In2SnS in I-42d / HSE06 / calculated minimum vertical gap between the valence and conduction bands 0.21 eV
CuGeON in Pmc21, no. 26 / HSE06 / lattice contribution to the a-axis thermal conductivity at 300 K (HSE06 + BTE) 32.42 W/(m K) / BTE-calculated LTC along the b axis at 300 K using HSE06 24.96 W/(m K) / component of the lattice thermal conductivity tensor along c at 300 K (DFT-HSE06, BTE) 27.85 W/(m K) / phonon mean free path at 50% cumulative lattice thermal conductivity at 300 K (BTE, HSE06) 97.2 nm / isotopically pure mean κL at 300 K (HSE06, BTE) 29.77 W/(m K) / fraction of the scattering of heat-carrying phonons arising from four-phonon (4ph) processes in an HSE06 Boltzmann transport calculation at 300 K 11.2 %
SrCaZn in P4/nmm, no. 129 / r²SCAN / electrical resistivity due to phonon scattering at 300 K in the direction of highest conductivity (r²SCAN plus any spin-orbit coupling correction) 25.14 μΩ-cm / phonon-limited resistivity–density product at 300 K 82.7 μΩ cm g/cm³
stannous selenide (SnSe) in I4mm, no. 107 / HSE06 / calculated VBM–CBM gap 0.28 eV [experiment: SnSe (orthorhombic (GeS-type, Pnma)): band gap = 0.99 eV (single crystal, 20 K, x-polarised optical absorption)]
MnCo3Ge2 (0001) in P-3m1, no. 164 / r²SCAN / surface energy 1.21 J m⁻²
cubic nickelous oxide, temperature: 300, grain: 50, mass of: O, mass: 58.7 / Boltzmann equation in r2SCAN+U, with O's mass set to 58.7 / mean fractional linewidth ⟨Γ/ω⟩ at T = 300 K from the phonon BTE (r2SCAN+U, one element assigned a different mass) 0.66 % / fraction of κL due to wave-like tunneling at 300 K from the r2SCAN+U Boltzmann transport equation with one element's atomic mass altered 0.32 % / four-phonon scattering fraction for heat-carrying phonons at 300 K (BTE, r2SCAN+U, one element's mass changed) 19.9 % / mean free path above which phonons carry half of the heat at 300 K (Boltzmann transport equation, r²SCAN+U, altered mass for one element) 34.8 nm
Mg8In in I4/mmm, (301) surface / r²SCAN / surface energy 0.58 J m⁻²
ZrSn(BO3)2 in R-3, no. 148 / DD-r2SCANH with spin-orbit coupling / smallest vertical gap relative to the band gap Eg, both from DD-r2SCANH 0.04 eV
CsIn5S8 in C2/m / strained cells' levels (r2SCAN, without spin-orbit coupling) / deformation potential constant E1 for electrons 3.4 eV
Zr3ZnC in Cmcm / r²SCAN / average volume per atom 17.8 Å^3/atom
La2MgIrO6 in P21/c / r²SCAN / total magnetic moment per atom 0.00 μ_B/atom
zinc tetracyanidoborate (ZnB2C8N8) in P-3m1, no. 164 / r2SCAN+rVV10 / total magnetic moment per atom 0.00 μ_B/atom